{"compound": "ilmenite-type ZnSiO3", "space_group": "R-3", "method": "r²SCAN", "calculated lowest direct band-gap energy E_dir [eV]": 4.890}
{"compound": "Lu-Cu-Ga compound LuCu4Ga", "space_group": "Cmmm", "method": "HSE", "calculated band-gap energy [eV]": 0.00}
{"compound": "CrB-type NbB", "space_group": "Cmcm", "method": "optB86b-vdW", "N(E) within ~0.2 eV of EF [states/eV per atom]": 0.239, "average band velocity magnitude at EF [10⁵ m/s]": 5.941}
{"compound": "Lu2SiO5", "space_group": "C2/c", "observed": "Lu2SiO5 (P21/c): volume = 12.04 Å³/atom (diffraction)", "method": "r2SCAN+rVV10", "volume [A^3/atom]": 11.0}
{"compound": "Ca-Cu-Sn compound CaCu2Sn2", "space_group": "C2/m", "system": "-1.5% uniaxial strain along [001]", "method": "LDA", "volume [A^3/atom]": 20.0}
{"compound": "hexagonal CrSi2", "system": "+3% uniaxial strain along [11-20]", "observed": "unstrained CrSi2 (C40 (CrSi2 type), P6222): a = 4.43, c = 6.365 Å; unstrained CrSi2 (hexagonal, P6222): density = 5 g/cm³ (theoretical density)", "method": "HSE", "cell parameter a [Å]": 4.376, "cell parameter along the c axis [Å]": 6.238, "crystal density [g/cm³]": 5.129, "mean NN distance [Å]": 2.431, "smallest first-neighbour distance of silicon [Å]": 2.421, "maximum distance from Si to its first-shell neighbors [Å]": 2.577}
{"compound": "Zn3Cd4S5Te2", "space_group": "R3m", "system": "at 3 GPa", "method": "HISS", "calculated band-gap energy [eV]": 0.79}
{"compound": "iridium aluminum sulfide (IrAlS)", "space_group": "Pmn21", "method": "PET-OMat-S (machine-learned potential)", "lowest optical-branch frequency at the BZ center (negative for an imaginary mode) [cm-1]": 91.12, "isotropic average of the lattice thermal conductivity tensor at 300 K [W/mK]": 20.06, "isotropic average of the lattice thermal conductivity tensor at 300 K in the absence of isotopic disorder [W/mK]": 20.31}
{"compound": "Al2Ga3P2N3", "space_group": "R3m", "method": "PET-MAD-S 1.6 (machine-learned potential)", "remark": "without LO-TO splitting", "top zone-centre optical mode [cm-1]": 711}
{"compound": "Cd3STe2", "space_group": "Imm2", "method": "PET-OMAD-S (machine-learned potential)", "volume [A^3/atom]": 30.7}
{"compound": "AlB2N3", "space_group": "P-4m2", "system": "+1.5% biaxial strain in the (001) plane", "method": "r2SCAN+D3(BJ)", "calculated lowest direct band-gap energy E_dir [eV]": 3.721}
{"compound": "ordered Mg0.5Cd0.5Se0.75Te0.25", "space_group": "Cm", "method": "GGA-PBEsol", "E_form [eV atom⁻¹]": -0.76}
{"compound": "SnZrSe3Te", "space_group": "P3m1", "system": "on the lattice of ZrPtSe3Te", "method": "HISS", "N(E) within ~0.2 eV of EF [states/eV per atom]": 0.095}
{"compound": "AgCNS", "space_group": "R3m", "observed": "AgCNS (C2/c): density = 3.746 g/cm³", "method": "HSE", "crystal density [g/cm³]": 2.928, "mean NN distance [Å]": 1.549, "cell parameter a [Å]": 4.332, "cell parameter along the c axis [Å]": 17.37, "mean radius of the first coordination shell around the silver site [Å]": 2.221}
{"compound": "Rh-Pt-Ga compound Rh3PtGa2", "space_group": "P2/m", "method": "WC", "remark": "doubtful: it includes the strain energy of another functional's geometry", "E_form [eV atom⁻¹]": -0.48}
{"compound": "Pd-Au-Ag-In compound PdAuAgIn", "space_group": "I-4m2", "system": "-3.6% biaxial strain in the (100) plane, other dimensions held", "method": "r²SCAN", "N(E) within ~0.2 eV of EF [states/eV per atom]": 0.327, "average band velocity magnitude at EF [10⁵ m/s]": 10.82, "strain energy [meV/atom]": 44.33, "⟨σ∥⟩ (tension positive) [GPa]": -12.70}